Compound	Space group	experimental value	Theory	Calculated direct band gap [eV]	Density [g/cm3]	Energy above the convex hull of competing phases [meV atom⁻¹]
cadmium zinc oxide Cd4ZnO5	R3m	Cd0.8Zn0.2O (alloy, Fm-3m): optical gap 2.52 eV (film, Optical gap)	r2SCANh	0.83	6.49	110